- KAg2SbS3 (P-1, #2): revPBE+D3 average volume per atom 23.4 Å³ per atom [observed: volume = 24.70 Å³/atom (293 K, diffraction)]
- huebnerite MnWO4: HSEsol spin moment at the Mn site 4.15 μB [observed: ordered moment = 4.6 μB (for Mn, at a low temperature, by neutron powder diffraction, on a polycrystal)]